Simulation summary

Task: estimate the HSE06@PBE result for a sheet of WMoSe4 (+4.5% biaxial strain in its plane).
Answer: electron affinity 3.85 eV

Task: estimate the PBE+D3(BJ) result for Cs2SiSe4 (C2/m, #12).
Answer: calculated band gap 1.91 eV

Task: estimate the PBE+U result for Gd3Ag4Si6 (I4/mmm, #139).
Answer: volume 19.5 Å³/atom

Q: What does PBE0@PBE give for SnBi2Sb2Te7 (P3m1, #156) (remark: doubtful: the step to a band edge, which was taken from another method's bands, may not hold here)?
A: The calculated band gap is 0.78 eV.

Task: estimate the GLLB-SC result for MgGeO3 (C2/m, #12) (+1.5% uniaxial deformation along [100]) (remark: doubtful).
Answer: hole mass (harmonic mean over directions) 3.628 m_e

Q: What does DFT (PBE) give for Mg2SnO4 (Pbam, #55)?
A: The lowest optical phonon at the zone centre (negative if imaginary) is 93.37 cm⁻¹, the mean electronic relative permittivity is 3.597 and the long-wavelength refractive index (mean over directions) is 1.897.

Q: What does DFT (PBE) give for rhombohedral V2O3 (spins antiparallel between neighbouring (10-10) planes)?
A: The calculated band gap is 0.00 eV.
In the lab, V2O3 (monoclinic, antiferromagnetic insulator, C2/c) shows a band gap of 0.75 eV (single crystal, optical conductivity).

Q: What does PBE0@PBE give for MgCdZn6O8 (Cm, #8)?
A: The calculated smallest direct gap is 3.267 eV.

Q: What does HSEsol give for Al2NP (P3m1, #156) (10 GPa)?
A: The calculated smallest direct gap is 0.216 eV.

Q: What does DFT (PBE) give for Ni5Te8 (C2/m, #12)?
A: The mean distance from the Te site to its first shell of neighbours is 2.627 Å.

Q: What does r2SCAN meta-GGA give for CdZrCSe (P3m1, #156) (+2% uniaxial deformation along [0001])?
A: The energy relative to the unstrained cell is 1.560 meV/atom and the uniaxial stress, positive in tension is 1.037 GPa.

Task: estimate the DFT (PBE) result for NiAl2 (Immm, #71) (under biaxial strain of -0.8% in the (001) plane).
Answer: volume 13.4 Å³/atom

Q: What does PET-OMat-S+D3(BJ) (machine-learned potential) give for Ga4Te2SeS (P3m1, #156)?
A: The bulk modulus is 29 GPa.

Task: estimate the EAM (force field) result for Fe7Ni (C2/m, #12) (+1.6% uniaxial deformation along [100]).
Answer: energy relative to the unstrained cell 2.941 meV/atom and uniaxial stress, positive in tension 4.920 GPa

Task: estimate the r2SCAN meta-GGA result for cubic perovskite AlBiO3 (Pm-3m, #221).
Answer: density 8.890 g/cm³, mean distance to the nearest neighbour 2.034 Å, lattice constant a 3.757 Å and mean distance from the Al site to its 6 nearest neighbours 1.879 Å
Experiment gives AlBiO3 (perovskite, R3c) a density of 8.201 g/cm³ (from unit-cell volume).

Q: What does r2SCAN meta-GGA give for Ba2TiSnO6 (P4/mmm, #123) (3 GPa)?
A: The calculated smallest direct gap is 2.452 eV.

Task: estimate the PET-MAD-S 1.6 (machine-learned potential) result for Si (C2/m, #12) (+2.4% uniaxial deformation along [100]).
Answer: energy relative to the unstrained cell 4.552 meV/atom and uniaxial stress, positive in tension 2.884 GPa

Q: What does DFT (PBE) give for Ga2NP (P3m1, #156)?
A: The density is 4.758 g/cm³, the mean distance to the nearest neighbour is 2.105 Å, the lattice constant a is 3.561 Å, the lattice constant c is 23.44 Å and the mean distance from the P site to its 4 nearest neighbours is 2.298 Å.

Q: What does Buckingham (force field) give for anatase TiO2 (I41/amd) (-1% biaxial strain in the (001) plane) (remark: without LO-TO splitting)?
A: The highest zone-center phonon frequency is 865 cm-1.
As measured, unstrained TiO2 (anatase, I41/amd) has a highest zone-centre phonon of 639 cm⁻¹ (powder, Raman).

Task: estimate the r2SCAN meta-GGA result for a two-dimensional structure of H4MgCdO4 (in-plane ε_xx = ε_yy = +2%).
Answer: energy relative to the unstrained cell 3.318 meV/atom and mean in-plane stress, positive in tension 1.578 N/m

Q: What does DFT (PBEsol) give for rutile MgF2 (P4_2/mnm, #136) (under biaxial strain of -2.4% in the (001) plane)?
A: The lowest optical phonon at the zone centre (negative if imaginary) is 62.12 cm⁻¹, the mean electronic relative permittivity is 2.009, the long-wavelength refractive index (mean over directions) is 1.417 and the birefringence (extraordinary less ordinary index) is 0.018.
Experiment gives unstrained MgF2 (P42/mnm) a refractive index of 1.378 (at 1000 nm, Kodak Irtran 1) and a size of the birefringence of 0.012 (single crystal, green light, optically positive). Experiment gives unstrained MgF2 (rutile, P42/mnm) an electronic permittivity of 1.9.

Q: What does DFT (PBE) give for rock-salt TbN (-1.6% uniaxial deformation along [111]) (remark: doubtful)?
A: The density of states within about 0.2 eV of the Fermi level is 1.047 states/eV per atom and the spin polarisation near the Fermi level is -93.42 %.

Q: What does r2SCAN meta-GGA give for LaBiAl2O6 (I-42m, #121) (+1.5% uniaxial deformation along [100])?
A: The mean electron effective mass is 0.31 m_e.

Task: estimate the optB88-vdW result for Pb2ZrTaO6 (P4/mmm).
Answer: volume 14.2 Å³/atom